Pd6HfLa in #225 / DFT (r2SCAN) / G 70 GPa / elastic modulus 184 GPa
Al2Zn3Te6 in #5 / r2SCAN+rVV10 / G 23 GPa / elastic modulus 59 GPa
CuInVO5 in P21/c / r2SCAN+U / G 51 GPa / elastic modulus 131 GPa
indium antimonide-IV in #63 / r2SCAN+rVV10 / G 21 GPa / elastic modulus 55 GPa; vs experiment: InSb (F-43m): shear modulus = 22.1 GPa (isotropic average of measured elastic constants); InSb (zincblende, F-43m): Young's modulus = 61.9 GPa (isotropic polycrystal average)
LiMo2O4 in Imma / r2SCAN+U+rVV10 / G 43 GPa / elastic modulus 112 GPa
GaNi2Y4Ge4 in #12 / DFT (r2SCAN) / G 60 GPa / elastic modulus 148 GPa
KGeON in #29 / DFT (r2SCAN) / G 38 GPa / elastic modulus 100 GPa
Ti2Tl2O5 in #12 / r2SCAN+rVV10 / G 25 GPa / elastic modulus 67 GPa
GaY6Si2 in #189 / DFT (r2SCAN) / G 43 GPa / elastic modulus 107 GPa
CaZnTeS in R3m / DFT (r2SCAN) / G 7 GPa / elastic modulus 20 GPa
Pd2Sr3P3 in #189 / DFT (r2SCAN) / G 26 GPa / elastic modulus 68 GPa
Zr2K2O5 in #52 / DFT (r2SCAN) / G 43 GPa / elastic modulus 110 GPa